Experiment gives BaSnO3 (Pm-3m) a band gap of 3.1 eV (perovskite). hybrid DFT (HSE06) predicts that cubic BaSnO3 has a calculated band gap E_g of 2.61 eV.
SOGGA gives NiAu8 (space group I4/mmm) a calculated band gap E_g of 0.00 eV.
hybrid DFT (HSE06) predicts that W3NbC4 (space group Amm2) has a calculated band gap E_g of 0.00 eV.
HISS predicts that ScBiAs2O8 (space group Pnc2) has a calculated band gap E_g of 5.58 eV.
LC-ωPBE gives KLaGe2O6 (space group Imm2) (remark: doubtful) a calculated band gap E_g of 7.83 eV.
HSE03 gives Au4Ag2ZnCd (space group I4/mmm) (under uniaxial strain of +2% in the [110] direction) a calculated band gap E_g of 0.00 eV.
DFT (r2SCAN) gives Ti3HfCu2 (space group P4/mmm) (on the lattice of Sc3HfCu2) a calculated band gap E_g of 0.00 eV.
PBEsol+DMFT predicts that inverse Heusler Mn2RuSn ((111) plane strained biaxially by -1.5%) has a calculated band gap E_g of 0.00 eV.
M05 gives AsCl2Br (space group P1) a calculated band gap E_g of 4.89 eV.
N12-SX predicts that KLiCdTe2 (space group I-4m2) (in the KLiMgTe2 lattice) has a calculated band gap E_g of 2.27 eV.
Measurements on MgLaNi4 (F-43m) find a band gap of 0 eV (a metal, no gap). DFT (LDA) gives MgLaNi4 (space group F-43m) a calculated band gap E_g of 0.00 eV.
hybrid DFT (HSE06) gives AlB2N3 (space group Imm2) (at 8 gigapascals) a calculated band gap E_g of 4.47 eV.